Computed values

## Cs2NaInCl4 (space group P2/m)
HSE06 results
computed minimum direct energy gap: 3.949 eV

## Al6PAs5 (space group P-4m2), at 4 GPa
PET-OMat-S (machine-learned potential) results
cell volume per atom: 21.9 Å³ per atom

## Na2BaSnO4 (space group I-42m)
PBEsol results
elastic stiffness c33: 58.37 GPa
elastic stiffness c44: 24.09 GPa
maximum phonon frequency at Γ (simulation cell): 617.1 1/cm
VRH Poisson's ratio: 0.355
aggregate compressional wave velocity VP: 4.269 km s⁻¹
shear sound speed (polycrystalline): 2.024 km s⁻¹

## La2O (space group P4/mmm)
WC results
formation energy per atom: -1.93 eV per atom

## AlGa2B2P5 (space group Imm2)
r2SCAN results
cell volume per atom: 16.5 Å³ per atom

## Fe5SiAs (space group P4/mmm), (001) plane strained biaxially by -2%
PBEsol+SOC results
magnetic moment per atom: 1.28 μB per atom

## ZrTi3S8 (space group R-3m), at 3 GPa
PBEsol+DMFT results
maximum PM-phase persistent d-shell moment: 0.000 μB
highest instantaneous on-site magnetic moment of the d electrons: 1.442 μB

## La2AlSi2 (space group Immm)
vdW-DF-cx results
cell volume per atom: 22.9 Å³ per atom

## LaNiO4 (space group P-1), ε_[001] = -2%, uniaxial
PBEsol+SOC results
computed band gap: 0.00 eV

## Al4Se3STe2 (space group C2)
HSE06 results
volumetric mass density: 4.045 g/cc
avg. NN distance rNN: 2.431 Å
length of lattice vector a: 6.423 Å
unit-cell parameter b: 13.25 Å
c: 6.545 Å
∠(a, c) of the conventional cell: 111.3 deg

## BeHgSi2P4 (space group I-4)
PBEsol results
Debye temperature (elastic): 438.7 K

## NiAs-type AlAs, (0001) plane strained biaxially by +1.2%
r2SCAN results
computed band gap: 0.00 eV
lab value: unstrained AlAs (F-43m): band gap 2.17 eV (indirect, approximate)

## PbO2 (space group I4/m), ε_[110] = -1.5%, uniaxial
CHGNet 0.3.0 (machine-learned potential) results
cell volume per atom: 18.2 Å³ per atom
lab value: unstrained PbO2 (P42/mnm): volume 13.88 Å³/atom (diffraction)

## K2BaTa2O7 (space group I4/mmm), external pressure of 4 GPa
r2SCAN+SOC results
computed band gap: 2.60 eV

## Rb2CaCd2Te4 (space group C2/m)
r2SCAN results
lowest zone-center optical phonon frequency (negative if imaginary): 41.74 1/cm
mean electronic dielectric constant ε∞: 5.312
long-wavelength index of refraction (isotropic average): 2.305

## MgAg2ZrSe4 (space group I-42m)
TASK results
remark: doubtful
mh* (harmonic average over directions): 2.011 mₑ

## MoCu6Al (space group P4/mmm)
r2SCAN results
D(E) averaged from about 0.2 eV below to about 0.2 eV above EF: 0.352 states/eV per atom

## ScNb2Mn3 (space group P4/mmm), external pressure of 8 GPa
MACE-MPA-0 (machine-learned potential) results
lowest zone-center optical phonon frequency (negative if imaginary): 95.52 1/cm

## ZrCuSn (space group P-6m2)
r2SCAN results
remark: doubtful
resistivity ρ at 300 K: 134.3 μΩ·cm

## YZrAl4 (space group F-43m)
HSE06 results
lowest zone-center optical phonon frequency (negative if imaginary): 159.0 1/cm

## Cd4SnSe5 (space group I4/mmm)
PET-OMat-S (machine-learned potential) results
bulk modulus B0: 55 GPa

## TiCoGe (space group P-62m)
WC results
magnetic moment per atom: 0.05 μB per atom

## Ta3Rh5 (space group Cmmm), +1.6% biaxial strain in the (001) plane
HSE06 results
cell volume per atom: 15.3 Å³ per atom

## ZrPt2Cu (space group I4/mmm)
PBEsol results
bulk resistivity × MFP, directional mean: 13.06 10⁻¹⁶ Ω m²
in-plane ρ0 × λ (⊥ c): 15.93 10⁻¹⁶ Ω m²
ρλ product along [001]: 9.611 10⁻¹⁶ Ω m²
VRH Poisson's ratio: 0.331
aggregate compressional wave velocity VP: 4.691 km s⁻¹
shear sound speed (polycrystalline): 2.358 km s⁻¹